Computed values

Q: What does DFT (PBEsol) give for monoclinic ordered SnSe1.25S0.75 (space group Cm, #8) (+2% biaxial strain in the (010) plane)?
A: The calculated direct band gap is 0.159 eV.

Q: What does DFT (r2SCAN) give for HfTi5N6 (space group P-6m2) (on the lattice of HfZr5N6)?
A: The average distance from each atom to its closest neighbor is 2.281 Å and the average Ti-site bond length (6 nearest neighbors) is 2.285 Å.

When unstrained NiSi (Pnma) is measured, the volume is 12.09 Å³/atom (diffraction).
Q: What does DFT (PBEsol) give for MnP-type NiSi (space group Pnma) (-1% uniaxial strain along [010])?
A: The cell volume per atom is 11.8 Å3/atom.

Task: estimate the optB88-vdW result for trigonal Ce2SnO6 (space group P-3m1, #164).
Answer: calculated direct band gap 1.626 eV

Q: What does revPBE give for WCrO6 (space group P4/mmm)?
A: The formation energy is -1.62 eV/atom.

Task: estimate the PET-OMAD-S (machine-learned potential) result for trigonal Hf2TiNb3N6 (space group P3m1, #156) (+3% uniaxial strain along [11-20]).
Answer: cell volume per atom 10.7 Å3/atom

Task: estimate the GFN1-xTB (tight binding) result for SnSi7C8 (space group R3m) (+3.6% shear strain between [0001] and [1-100]).
Answer: calculated bandgap 1.70 eV

Task: estimate the DFT (LDA) result for Cu2NiO3 (space group P42/mmc) (+2.4% uniaxial strain along [110], other dimensions held).
Answer: DOS near EF (about ±0.4 eV) 0.609 states/eV per atom, E_strained − E_unstrained 3.552 meV/atom and uniaxial stress (tension positive) 4.504 GPa

Task: estimate the DFT (PBEsol) result for a 2D sheet of InS (+0.75% biaxial strain in its plane).
Answer: E_vac − E_CBM 4.57 eV

Q: What does PBE+U give for rhombohedral Gd4Fe3B6 (space group R-3m, #166)?
A: The largest local magnetic moment (spin contribution) is 7.010 Bohr magnetons.

Task: estimate the PBE+D3(BJ) result for trigonal ordered MoSe1.5Te0.5 (space group P3m1, #156) (+1% biaxial strain in the (0001) plane, other dimensions held) (remark: doubtful).
Answer: ε∞ (isotropic average) 15.56 and polarization-averaged long-wavelength refractive index 3.945

Task: estimate the DFT (PBE) result for monoclinic Ge6SSe5 (space group P2/m, #10).
Answer: calculated density 5.361 g/cm³, average distance from each atom to its closest neighbor 2.796 Å, length of lattice vector a 6.890 Å, b-axis length 3.980 Å, c 9.744 Å and cell angle beta (conventional cell) 90.00 °

Task: estimate the PET-OMAD-S (machine-learned potential) result for monoclinic In3Ga3NSb5 (space group Cm, #8).
Answer: cell volume per atom 27.6 Å3/atom

Task: estimate the DFT (PBE) result for tetragonal EuNi2Ge2 (space group I4/mmm, #139).
Answer: net magnetic moment μ 1.38 Bohr magnetons per atom

Task: estimate the PET-OMat-S+D3(BJ) (machine-learned potential) result for monoclinic LaLuO3 (space group P21/m, #11) (+1.2% biaxial strain in the (100) plane).
Answer: E_strained − E_unstrained 2.903 meV/atom and half-trace of the in-plane stress tensor (compression negative) 2.683 GPa

Task: estimate the PBE+D3(BJ) result for WMo3S3Se5 (space group P3m1) (+1.5% shear strain between [0001] and [1-100]).
Answer: E_strained − E_unstrained 0.314 meV/atom and τ 0.340 GPa